Computed values

Formula & Symmetry & Case & Functional & Remark & Result & lab value \\
\hline
KBiZr2O6 & Pmm2 & +2.4% uniaxial strain along [010] & PBE & - & total energy per atom referenced to zero strain 3.793 meV/atom; σ (uniaxial, tension positive) 3.475 GPa & - \\
mixed-valence perovskite CsAuI$_3$ & - & ε$_{biax}$ = -2.4% in the (100) plane & PBE & - & unit-cell edge length c 12.21 Å; density ρ 5.417 g/cm3; average nearest-neighbor distance ⟨d$_{NN}$⟩ 2.966 Å; shortest I–neighbor distance in the first coordination shell 2.612 Å; longest I bond length in the first coordination shell 2.703 Å; lattice strain perpendicular to the (100) planes 1.992 % & unstrained CsAuI3 (I4/mmm): a = 8.284, c = 12.092 Å (297 K, diffraction) \\
CdI2-type hafnium(IV) selenide & - & ε$_{biax}$ = +1.5% in the (0001) plane & LDA & - & total energy per atom referenced to zero strain 4.901 meV/atom; mean in-plane stress σ$_∥$ (positive = tensile) 2.166 GPa & - \\
cubic GeSi$_7$ & P-43m & - & PBEsol0 & - & calculated bandgap 1.54 eV & - \\
HfTa2O6 & I4/mmm & - & MACE-MPA-0 (machine-learned potential) & - & B$_0$ 295 GPa & - \\
zinc-blende ZnS & - & ε$_{biax}$ = +3% in the (001) plane & PBEsol & - & total energy per atom referenced to zero strain 9.514 meV/atom; mean in-plane stress σ$_∥$ (positive = tensile) 2.590 GPa & - \\
rhombohedral AlAg & R-3m & same cell size and shape as AlCu & PBE & - & DOS near E$_F$ (about ±0.2 eV) 0.318 states/eV per atom & - \\
orthorhombic PAsO$_4$ & Pnma & ε$_{biax}$ = -2.4% in the (001) plane & PBE+rVV10L & - & CBM effective mass 1.11 m0 & - \\
trigonal calcium zirconium trioxide & P3m1 & ε$_{biax}$ = +2% in the (0001) plane & LDA & - & volume 12.2 Å^3/atom & unstrained CaZrO3 (Pm-3m): volume 12.99 Å³/atom (diffraction) \\
trigonal TiSiC$_2$ & P3m1 & ε$_{biax}$ = -2% in the (0001) plane & PBE & doubtful & ε(0) 23.2 & - \\
trigonal Ga$_3$Al$_3$As$_5$Sb & P3m1 & ε$_{biax}$ = +3% in the (10-10) plane & WC & - & calculated bandgap 0.00 eV & - \\
cubic SnZn$_3$Hf$_4$O$_{12}$ & Im-3 & ε_[110] = +1.6%, uniaxial & PET-OMat-S (machine-learned potential) & - & total energy per atom referenced to zero strain 1.856 meV/atom; σ (uniaxial, tension positive) 3.053 GPa & - \\
hexagonal MoNbSe$_4$ & P-6m2 & - & GFN1-xTB (tight binding) & - & volume 18.8 Å^3/atom & - \\
tetragonal Mn$_3$Co$_3$Ni$_2$N$_2$ & P-4m2 & - & PBEsol & - & enthalpy of formation -0.14 eV per atom & - \\
tetragonal indium metal & I4/mmm & - & PET-OMat-S (machine-learned potential) & doubtful & volume 27.7 Å^3/atom & volume 26.02 Å³/atom (diffraction) \\
NiAs-type MnSe & P63/mmc & +1% biaxial strain in the (0001) plane & PBE & - & a-axis length 3.822 Å; unit-cell edge length c 6.113 Å; density ρ 5.751 g/cm3; average nearest-neighbor distance ⟨d$_{NN}$⟩ 2.684 Å; shortest Se–neighbor distance in the first coordination shell 2.684 Å; longest Se bond length in the first coordination shell 2.684 Å & unstrained MnSe (NiAs type, P63/mmc): a = 3.87, c = 6.3 Å (powder, 4.2 K, neutron diffraction); unstrained MnSe (cubic, Fm-3m): density 5.45 g/cm³ (298 K) \\
hexagonal HfZrNi$_2$Al$_2$ & P-62m & - & PET-OMat-S (machine-learned potential) & - & enthalpy of formation -0.65 eV per atom & - \\
orthorhombic GaBNSb & Pmm2 & - & PET-MAD-S 1.6 (machine-learned potential) & - & enthalpy of formation -0.04 eV per atom & - \\
hexagonal Ni$_6$Si$_2$Ge & P-6 & at p = 5 GPa & PBE & - & volume 11.2 Å^3/atom & - \\
orthorhombic HInO$_2$ & Pmn2$_1$ & - & PBEsol & - & lowest zone-center optical phonon frequency (negative if imaginary) 100.8 cm⁻¹; ⟨ε$_∞$⟩ 4.324; mean long-wavelength refractive index 2.079 & - \\
monoclinic Cu$_4$SiCO$_6$ & C2 & at p = 8 GPa & HSEsol & - & calculated lowest direct bandgap 3.043 eV & - \\
cubic lanthanum aluminium oxide & Pm-3m & ε_[110] = +1.5%, uniaxial & MACE-MPA-0 (machine-learned potential) & - & volume 11.2 Å^3/atom & unstrained LaAlO3 (Pm-3m): volume 11.08 Å³/atom (diffraction) \\
InGaO3 & Cm & +1.5% biaxial strain in the (100) plane & PBE & - & total energy per atom referenced to zero strain 2.827 meV/atom; mean in-plane stress σ$_∥$ (positive = tensile) 2.398 GPa & - \\
monoclinic La$_2$FeCoO$_6$ & P2$_1$/c & - & PBE+U & - & a-axis length 5.544 Å; lattice constant b 5.587 Å; unit-cell edge length c 9.643 Å; conventional unit-cell parameter β 124.6 ° & - \\
monoclinic HfTi$_3$Ge$_2$Si$_6$ & P2 & - & PBEsol & - & calculated bandgap 0.00 eV & - \\
orthorhombic Pb$_3$SnTi$_2$O$_9$ & Pmm2 & - & r2SCAN & - & CBM effective mass 0.65 m0 & - \\
orthorhombic Ti$_3$Cu$_2$Al & Pmmn & - & PW91 & - & DOS near E$_F$ (about ±0.4 eV) 0.627 states/eV per atom & - \\
tetragonal GeGa$_2$Te$_4$ & I-4m2 & - & LDA & - & DOS near E$_F$ (about ±0.2 eV) 0.552 states/eV per atom & - \\
monoclinic AgCu$_4$As$_3$S$_4$ & Pm & ε$_{biax}$ = -0.75% in the (001) plane & PBE & - & longest Ag bond length in the first coordination shell 2.762 Å; lattice strain perpendicular to the (001) planes 0.744 % & - \\
indium(II) telluride & - & ultrathin sheet & PBE & - & VBM depth below vacuum 5.42 eV & - \\
hexagonal YAgMg & P-62m & - & r2SCAN & - & DOS near E$_F$ (about ±0.2 eV) 0.908 states/eV per atom; Hill shear modulus 16.89 GPa; Hill-averaged Young's modulus 45.82 GPa; single-crystal elastic constant C11 74.78 GPa; single-crystal elastic constant C12 47.87 GPa; single-crystal elastic constant C13 40.00 GPa & - \\
cubic SnPb$_3$S$_4$ & Pm-3m & - & PBEsol & - & enthalpy of formation -0.52 eV per atom & - \\